GeAlSbSe (space group P3m1) by r2SCAN+D3(BJ) -> enthalpy of formation -0.37 eV atom⁻¹
Hf₃VCN₃ (space group Pmmm, orthorhombic), on the lattice of Hf3TiCN3 by SCAN+rVV10 (remark: doubtful: the run may have ended in a false, metastable or unconverged electronic or spin state) -> net spin moment 0.01 Bohr magnetons per atom
Pt₃Cd (space group Pm3̄m, cubic) by PBEsol -> lowest ω_opt(Γ) (< 0 if imaginary) 115.6 cm⁻¹
CsMg4P3 (space group P4/mmm) by PBEsol -> elastic stiffness constant C13 11.14 GPa, elastic stiffness constant C33 44.48 GPa, elastic stiffness constant C44 11.14 GPa, Poisson's ratio (Voigt–Reuss–Hill average) 0.227, longitudinal sound speed in the polycrystalline material 4.664 km s⁻¹, transverse sound velocity v_t of the polycrystalline aggregate 2.772 km s⁻¹
Fe3Ge (space group Pm-3m) by SevenNet-l3i5 (machine-learned potential) -> atomic volume 12.2 Å3/atom [expt.: Fe3Ge (P63/mmc): volume 12.21 Å³/atom (diffraction)]
RuCu₂ (space group P3̄m1, trigonal) by PBEsol -> enthalpy of formation 0.21 eV atom⁻¹
LaFe₂Si (space group R3̄m, rhombohedral) by HSE06 (remark: doubtful) -> enthalpy of formation -0.19 eV atom⁻¹
wurtzite GaN, +2.25% shear strain between [11-20] and [1-100] by PET-OMAD-S+D3(BJ) (machine-learned potential) -> mean phonon thermal conductivity κ_ph at a temperature of 300 K 220.1 W/mK, phonon thermal conductivity perpendicular to the c-axis at 300 K 222.3 W/mK, κ_ph ∥ c at 300 K 215.8 W/mK, average lattice thermal conductivity of the isotopically pure crystal at 300 K 290.0 W/mK [expt.: GaN (P63mc): thermal conductivity 2 W/(cm K) (single crystal, 1e+18 carriers per cm³, in the basal plane, 298 K, n-type, laser flash), thermal conductivity 2 W/(cm K) (single crystal, 1e+18 carriers per cm³, along c, 298 K, n-type, laser flash); unstrained GaN (P63mc): thermal conductivity 195 W/(m K) (300 K, handbook value)]
Li₂IBr (space group I4̄2d, tetragonal) by LDA -> hole effective mass (harmonic mean over directions) 1.318 mₑ
Li2CdSiSeTe3 (space group Cm) by SevenNet-l3i5 (machine-learned potential) -> atomic volume 29.2 Å3/atom
Ti₃P₄ (space group Pnma, orthorhombic) by TASK -> electronic DOS in a window of about ±0.4 eV centered on the Fermi energy 0.386 states/eV per atom
La₂PdZnAs₂O₂ (space group P4̄m2, tetragonal) by MACE-MPA-0 (machine-learned potential) -> lowest ω_opt(Γ) (< 0 if imaginary) 56.89 cm⁻¹
GaAlB₂P₄ (space group Amm2, orthorhombic) by MACE-MPA-0+D3(BJ) (machine-learned potential) -> compression modulus 96 GPa
K₂PBr₅ (space group I4mm, tetragonal) by mBEEF (remark: doubtful) -> hole effective mass (harmonic mean over directions) 1.950 mₑ
SrLaAgSe₃ (space group Cmcm, orthorhombic) by PBEsol -> enthalpy of formation -1.56 eV atom⁻¹
MgPd₃Co₂ (space group P3̄m1, trigonal) by HSE06 -> computed bandgap energy 0.00 eV
Mg₅Se₄Te (space group R3m, rhombohedral) by PBEsol -> atomic volume 27.5 Å3/atom
InSbS₃ (space group Cmc2₁, orthorhombic), -2.4% uniaxial strain along [010] by r2SCAN+D3(BJ) -> length of lattice vector a 3.803 Å, b 18.56 Å, c-axis lattice parameter 6.587 Å, D_calc 4.753 g/cm3, avg. NN distance r_NN 2.584 Å, d_min(S–first shell) 2.546 Å
V₃CrRu₄ (space group Im3̄m, cubic) by PBEsol -> net spin moment 0.43 Bohr magnetons per atom
Mg3CdSe2Te2 (space group R3m) by PBEsol -> hole effective mass (harmonic mean over directions) 0.376 mₑ, polycrystalline shear modulus in the Voigt-Reuss-Hill approximation 13.36 GPa, isotropic Young's modulus in the Voigt–Reuss–Hill (VRH) scheme 36.23 GPa, elastic stiffness constant C11 63.53 GPa, elastic stiffness constant C12 32.29 GPa
TaNiCuSi₂ (space group I4̄m2, tetragonal) by r2SCAN -> enthalpy of formation -0.33 eV atom⁻¹
NaGdSe2 (space group R-3m) by HSE06 -> atomic volume 26.3 Å3/atom
Au₂SnIn (space group Fm3̄m, cubic) by AM05 -> electronic DOS in a window of about ±0.2 eV centered on the Fermi energy 0.426 states/eV per atom, mean Fermi velocity ⟨v_F⟩ 12.85 10⁵ m/s
In₄Al₂N₃P₃ (space group C222, orthorhombic) by r2SCAN+rVV10 -> atomic volume 18.1 Å3/atom